When vacancy-ordered double perovskite K2OsBr6 ([111] axis strained uniaxially by +1%) is calculated with DFT-PBEsol, the magnetic moment is 0.2 μB/atom.

We ran DFT-HSE06 on WMoS4 (space group Amm2) and found that its theoretical energy band gap is 1.6 eV. When WMoS4 (alloy, P63/mmc) is measured, the band gap is 1.4 eV (photoluminescence at ambient conditions).

When SiGe (space group P63mc, no. 186) is calculated with PET-OMat-S (machine-learned potential), the arithmetic mean of the Voigt and Reuss shear moduli is 53.71 GPa, the aggregate Young's modulus Y (VRH) is 129.3 GPa, the c11 is 148.3 GPa, the c12 is 42.22 GPa, the c13 is 26.90 GPa and the c33 is 166.8 GPa.

When CsNa2Bi (space group R3m) is calculated with DFT-r2SCAN, the cell volume per atom is 45 Å³/atom.